{"formula": "KClO3", "sg": "I-42m", "xc": "r2SCAN", "cell volume per atom [A^3/atom]": 17.6, "experiment": "KClO3 (P21/m): volume = 17.05 Å³/atom (diffraction)"}
{"formula": "Mn4Fe5", "sg": "I4/mmm", "xc": "r2SCAN", "cell volume per atom [A^3/atom]": 12.7}
{"formula": "NaMn3CrTe5", "sg": "Ama2", "xc": "r2SCAN", "maximal altermagnetic spin-splitting energy [eV]": 0.41, "average AM spin splitting [eV]": 0.091, "E(lowest non-altermagnetic order) − E(lowest altermagnetic order) [meV per magnetic atom]": 9.5}
{"formula": "BaLaO2", "sg": "R-3m", "xc": "r2SCAN", "crystal density [g cm⁻³]": 5.76, "signed distance to the hull of all other phases (positive above) [meV/atom]": 47, "E_coh [eV atom⁻¹]": 5.87, "density of states at the Fermi level [per eV per atom]": 0.16}
{"formula": "Cs3Er2Br3Cl6", "sg": "P-3m1", "xc": "r2SCAN+rVV10", "cell volume per atom [A^3/atom]": 33.1}
{"formula": "Ni2Pd9InSe2", "sg": "P4/mmm", "xc": "r2SCAN", "cell volume per atom [A^3/atom]": 15.8}
{"formula": "YC", "sg": "Pna21", "xc": "r2SCAN+rVV10", "net magnetic moment μ [Bohr magnetons per atom]": 0.00}
{"formula": "SrRh2O4", "sg": "I41/amd", "case": "no spin", "xc": "r2SCAN", "cell volume per atom [A^3/atom]": 12.7}
{"formula": "Mg2IrO4", "sg": "I4/mmm", "xc": "r2SCAN", "crystal density [g cm⁻³]": 6.99, "signed distance to the hull of all other phases (positive above) [meV/atom]": 214, "E_coh [eV atom⁻¹]": 5.02, "density of states at the Fermi level [per eV per atom]": 0.33}
{"formula": "MgCo", "sg": "P4/mmm", "xc": "r2SCAN", "bulk modulus B_0 [GPa]": 74}
{"formula": "Ga2SiO3", "sg": "P1", "xc": "r2SCAN", "crystal density [g cm⁻³]": 4.08, "signed distance to the hull of all other phases (positive above) [meV/atom]": 70, "E_coh [eV atom⁻¹]": 5.18, "density of states at the Fermi level [per eV per atom]": 0.06}
{"formula": "MgAl4V3B4O16", "sg": "P21/m", "xc": "r2SCAN+U", "modulus of rigidity (G) [GPa]": 117, "elastic modulus [GPa]": 290}
{"formula": "Sc2TiSnO6", "sg": "P-3", "xc": "r2SCAN+rVV10", "cell volume per atom [A^3/atom]": 13.6}
{"formula": "PaFe4Ni8", "sg": "I4/mmm", "xc": "r2SCAN", "cell volume per atom [A^3/atom]": 12.1}
{"formula": "NaV4O8", "sg": "Cm", "xc": "r2SCAN+U", "V_avg for complete Na removal [V]": 2.81}
{"formula": "Mn3SiO8", "sg": "P-3m1", "xc": "r2SCAN", "calculated minimum vertical gap between the valence and conduction bands [eV]": 1.73}